First-principles data

1. clean Ru(0001), reaction Hthd → C11H19O2* + H* (by C-H scission; Hthd = 2,2,6,6-tetramethyl-3,5-heptanedione (enol)), surface cell area 1.57 nm²: RPBE//r2SCAN+rVV10 (remark: r2SCAN+rVV10 missed its lab check on barriers) energy barrier with respect to the adsorbed state 0.57 eV, apparent barrier (transition state vs. separated reactants) 1.73 eV
2. gas-phase reaction HfEtCl3 → HfEtCl2 + Cl: ωB97M(2)//PBE0-D3(BJ) (remark: not checked against measurements) bond dissociation energy at 298 K (as an enthalpy) 526.1 kJ mol⁻¹
3. wurtzite GaN [P63mc], Ga on N's site, net spin 2 μB at charge +2 and 3 μB at charge +1: HSE06 (remark: such values missed their lab check) lattice relaxation energy in charge state +2, starting from the relaxed structure of charge state +1 0.61 eV, Huang–Rhys factor in charge state +2, starting from the geometry of charge state +1 24, accepting-mode phonon energy ħΩ for charge state +2, along the +2/+1 configuration coordinate 21 meV, lattice relaxation energy in charge state +1, starting from the relaxed structure of charge state +2 0.80 eV, Huang–Rhys factor in charge state +1, starting from the geometry of charge state +2 25, accepting-mode phonon energy ħΩ for charge state +1, along the +2/+1 configuration coordinate 28 meV
4. H atom adsorbed on Rh(111) at a H precoverage of 12.7 nm⁻², supercell area of 1.57 nm²: rev-vdW-DF2 minimum adsorbate–surface H–Rh distance 1.83 Å
5. gas-phase ion-pair formation e⁻ + AlMe(OSiMe3) → Al(OSiMe3)⁺ + CH3⁻ + e⁻: r2SCAN-D4//ωB97X-D3(BJ) (remark: not checked against measurements) thermodynamic threshold (T = 0 K) 9.92 eV
6. gas-phase dissociative ionization e⁻ + HfCp(NMe2) → HfCp⁺ + NMe2 + 2 e⁻: r2SCAN-D4//ωB97X-D3(BJ) (remark: not checked against measurements; a ground state's spin is unsure) thermodynamic threshold (T = 0 K) 9.66 eV
7. gas-phase dissociative electron attachment e⁻ + TaF4(OtBu) → TaF4 + OtBu⁻: r2SCAN-D4//ωB97X-D3(BJ) (remark: not checked against measurements) thermodynamic threshold (T = 0 K) 3.00 eV
8. amorphous HfO2 with 6.7 OH/nm², Mo(C6H6)2 adsorbed, at a gas pressure of 10 Pa, in a 1.19 nm² simulation cell: transition-state theory on r2SCAN+rVV10 (remark: not checked against measurements; a structure isn't fully relaxed; one patch of a glass that a learned potential made) lg θ_eq for molecular adsorption at 250 °C, with no reactions considered -2.2
9. gas-phase reaction Si(NHMe)4 → Si(NHMe)3 + NHMe: a collision-limit estimate on CCSD(T)//PBE0-D3(BJ) (remark: not checked against measurements) upper-bound log10 k(p→∞) at 200 °C, with k in s⁻¹ -28.4, upper-bound log10 k(p→∞) at 300 °C, with k in s⁻¹ -19.9, upper-bound log10 k(p→∞) at 400 °C, with k in s⁻¹ -13.9
10. dissociative ionization channel e⁻ + [ZnF2]2(g) → ZnF2⁺(g) + ZnF2(g) + 2 e⁻: PBE0-D3(BJ)//ωB97X-D3(BJ) (remark: not checked against measurements) thermodynamic threshold (T = 0 K) 14.43 eV
11. 4H-SiC, point defect Co_i, 4H polytype, charge 0, spin 1/2, about Cs symmetry, nucleus: Co with 4 C at 1.94 to 2.03 Å and 6 Si at 2.20 to 2.32 Å, part of the defect and with the most spin: DD-PBE0 on HSE06 geometries (remark: not checked against measurements; this charge is never the stable one) C_Q(⁵⁹Co) 109 MHz
12. pyridine adsorbed on bare β-Si3N4(0001), non-dissociative adsorption, θ = 0.67 nm⁻²: rev-vdW-DF2//r2SCAN+rVV10 (remark: not checked against measurements; the surface is metastable, as it has a lower form) adsorbate binding energy E_b (more negative = stronger binding) -4.51 eV
13. amorphous HfO2 between TiN(001) electrodes with 5.2 more O per nm², Ti atom (bonded to 5 O at 1.86 to 2.17 Å and 1 N at 2.24 Å; 4.7 Å from the defect's centre; 2.2 Å into the amorphous HfO2 from the electrode's outer plane) at F on N's site (in the electrode's outer plane) in a stack: LAK ΔSCF on r2SCAN geometries (remark: atoms' shifts narrowly missed their lab check; one small model of the interface; the stack has a lower, rebuilt form; includes a wider rearrangement of the stack; atoms move off their sites; a final state screened by an electron from the metal, up to 1 eV under the poorly screened one) Ti 2p3/2 binding energy relative to the Fermi level, calibrated to one measured line 456.41 eV, Ti 2p XPS chemical shift from the mean line of the electrode interior in the defect-free stack 1.48 eV
14. a-Ga2O3, Ga atom (bonded to 4 O at 1.83 to 1.87 Å) (the 3rd highest in coupling of 3 such), quenched sample no. 1, free of defects: r2SCAN (remark: such values missed their lab check; a learned potential made the glass) NQCC C_Q for Ga-71 -13.9 MHz, electric field gradient asymmetry parameter 0.23
15. reaction RhCp(CO)2* → Rh(cyclo[CCHCHCHCH])(CO)2* + H* on Al/Rh-terminated RhAl(110): rev-vdW-DF2 TS C···H distance (bond cleavage) 1.57 Å, imaginary frequency of the transition state (magnitude, rigid slab) 795 1/cm, Q_ads^TS (Bader, net) -0.86 e, zero-point energy correction to the forward activation energy -0.18 eV
16. the gas-phase dissociative electron attachment e⁻ + HMe-amd → Me-amd⁻ + H, parent molecule: N,N'-dimethylacetamidine: r2SCAN-D4//ωB97X-D3(BJ) (remark: not checked against measurements) thermodynamic threshold (T = 0 K) 2.24 eV
17. (101)-oriented alpha-cristobalite SiO2 with a silanol number of 4.9 OH/nm2 (all single silanols), reaction O-H* + NbCl5 → O-NbCl4* + HCl (first ligand exchange), cell area 1.63 nm²: HSE06-D3(BJ)//r2SCAN+rVV10 with a CCSD(T) cluster correction (remark: r2SCAN+rVV10 missed its lab check on barriers) ΔE‡ relative to the adsorbed reactants 0.58 eV, ΔE‡ relative to separated reactants -0.58 eV, reverse barrier (from an intermediate) 0.52 eV, overall barrier for reaction and desorption, taken as the largest uphill energy difference from any earlier to any later state 0.58 eV
18. amorphous InGaZnO4 of low density (4.75 g/cm³), Ga atom (bonded to 4 O; 3.89 Å from the defect) at an O vacancy holding two H (charge +2; as one H on metal and a hydroxyl; the missing O was bonded to 2 In and 1 Ga; nearest metals Ga at 1.7 Å, In at 2.0 Å, In at 2.4 Å, Ga at 3.3 Å and Zn at 3.8 Å): r2SCAN (remark: such values missed their lab check; a learned potential made the glass) NQCC C_Q for Ga-71 24.6 MHz, electric field gradient asymmetry parameter 0.68
19. water attack on Si(SiH3)2(OH)-H (a cluster analogue of silicon) with Si–H bond rupture in aqueous media, associative route in pure H₂O, 3 explicit waters in addition to the reactants: LC-ωPBE-D3(BJ)/SMD//B3LYP-D4 (remark: this method missed its lab check; in ωB97M-V/SMD it lies below a neighboring minimum, so is no barrier from that side) Gibbs free energy of the first transition state (Si-O bond formation and 2 H transfers) relative to the separated reactants at 25 °C 89.6 kJ mol⁻¹
20. gas-phase dissociative electron attachment e⁻ + InHMe2 → InMe2 + H⁻: CCSD(T)//ωB97X-D3(BJ) (remark: not checked against measurements) thermodynamic threshold (T = 0 K) 2.30 eV
21. Si [Fd-3m, #227], ordered alloy with Pb substituting for 1 of 16 Si atoms, charge-neutral Si15Pb cell with F-43m symmetry, under [111] uniaxial tensile stress, remaining stresses zero: r2SCAN bond length d of the most stretched Si–Si pair at a tensile strain of 12.5% 2.700 Å, bond length d of the most stretched Si–Si pair at a tensile strain of 15% 2.793 Å, bond length d of the most stretched Si–Si pair at a tensile strain of 16.5% 2.882 Å, bond length d of the most stretched Si–Si pair at a tensile strain of 17.5% 2.939 Å, bond length d of the most stretched Si–Si pair at a tensile strain of 18.8% 3.021 Å, bond length d of the most stretched Si–Si pair at a tensile strain of 20% 3.111 Å
22. gas-phase transition state leading from C6H5NH2 + Si(OCH3)(OSiH3)3 to CH3OH + Si(OSiH3)3(NHC6H5), singlet path; second reactant: a molecular model of a methoxy group; surface modeled: silica: ωB97X-D3(BJ) interatomic distance R(H-N) of the cleaving bond 1.02 Å, Mayer bond order for the H-N bond being cleaved 0.89, interatomic distance R(Si-O) of the cleaving bond 2.22 Å, Mayer bond order for the Si-O bond being cleaved 0.23, r(H–O) for the bond being formed 2.02 Å, forming-bond H-O Mayer BO 0.04
23. the aqueous cleavage of the Si-H bond of Si(SiH3)3-H (a cluster model of silicon) by HF with H3O⁺, 3 further explicit waters, etchant at 1 mol/L, its parts already together, direct path with no adduct: ωB97M-V/C-PCM//B3LYP-D4 (remark: this method missed its lab check) free energy of activation ΔG_act (25 °C, max. rise from reactants or any prior minimum) 129.3 kJ mol⁻¹, log10(k_Eyring/s⁻¹) per bond at 25 °C with 1 mol/L pre-associated etchant -9.9
24. freestanding ZrO2 membrane with (101) faces and 5 cation layers, derived from the tetragonal P42/nmc polymorph, Miller indices refer to a 3.6 × 3.6 × 5.2 Å cell, 4 O per 45 Å² cell on each surface replaced by 2 F each: r2SCAN+rVV10 (remark: not checked against measurements; it may have no barrier to the lower form; only metastable) interlayer relaxation between cation layers 1 and 2 relative to the bulk (numbered from the surface, averaged over both faces) 9.4 %, interlayer relaxation between cation layers 2 and 3 relative to the bulk (numbered from the surface, averaged over both faces) 1.7 %
25. amorphous In-Ga-Zn-O (In:Ga:Zn = 3:1:1), O atom (neighbours In at 2.12 Å (which has 6 O), In at 2.14 Å (6 O), In at 2.18 Å (5 O), In at 2.28 Å (4 O); 3.66 Å from the defect) at an O vacancy (charge 0; the missing O was bonded to 3 In; nearest metals In at 1.7 Å, In at 2.0 Å, In at 2.6 Å, Zn at 3.3 Å and In at 3.6 Å), 1 eV broadening, energies calibrated against the measured ZnO peak: r2SCAN with half a core hole (remark: not checked against measurements; a learned potential made the glass) σ_peak (O K-edge absorption, 1st of 2 peaks) 1.00 Mb, O K-edge XANES peak height (absolute cross section, 2nd of 2 peaks) 0.87 Mb
26. O-vacancy defect near the interface of an amorphous Al2O3 film on amorphous In3GaZn2O8, 0.4 Å into the amorphous Al2O3 from interface 2, total charge +1, reaction: H in the O vacancy → the vacancy + H on a nearby anion: HSE06 (remark: one path at one site in one model; the products have a lower arrangement; not checked against measurements) reverse activation energy 0.55 eV, reaction energy 1.10 eV
27. BaZnSn [P63/mmc, #194]: r2SCAN lattice parameter a 4.692 Å, c-axis lattice parameter 9.985 Å; vs experiment: a = 4.699, c = 9.843 Å (diffraction)
28. SiBrI2_ads → SiI2_ads + Br_ads on silicon-terminated NbSi2(10-12): optB88-vdW//rev-vdW-DF2 (remark: not checked against measurements; the surface itself rearranges) energy of reaction with all species adsorbed separately -0.39 eV
29. NF3 on a Ge(100)-(2×1) slab whose dimer atoms each carry one Cl, non-dissociative adsorption, θ = 0.78 nm⁻²: ωB97M-V//r2SCAN+rVV10 (remark: not checked against measurements; at best metastable, as a reacted form is lower in r2SCAN+rVV10) adsorbate binding energy E_b (more negative = stronger binding) -0.16 eV
30. O interstitial in 10:1:1 (In:Ga:Zn) amorphous In-Ga-Zn oxide, where the defect of charge 0 is a peroxide species, first O coordinated to Ga at 1.87 Å and In at 2.24 Å, second to In at 2.21 and 2.30 Å: HSE06 (remark: a learned potential made the glass; not checked against measurements, and a related check on crystals missed; the RPA puts such levels lower in energy; one site in one model) transition level (0/2-) below E_c 0.30 eV
31. HfO2:Gd (Pca2₁, 12.5% cation-site substitution, 3.12% of O sites vacant for charge balance), (001) film, biaxial strain ε = -2%, one quasi-random cation arrangement in a Hf28Gd4O62 cell: r2SCAN+rVV10 (remark: not checked against measurements) lattice parameter a 5.151 Å, b 4.964 Å, c-axis lattice parameter 5.190 Å
32. gas-phase reaction WCl6 + NH3 → WCl5(NH2) + HCl: transition-state theory on ωB97M(2)//PBE0-D3(BJ) (remark: not checked against measurements; the barrier from the reactants' complex may be much higher) log10 of the rate per molecule in s⁻¹ at a co-reactant partial pressure of 100 Pa and 200 °C -5.5, log10 of the rate per molecule in s⁻¹ at a co-reactant partial pressure of 100 Pa and 300 °C -4.0, log10 of the rate per molecule in s⁻¹ at a co-reactant partial pressure of 100 Pa and 400 °C -3.0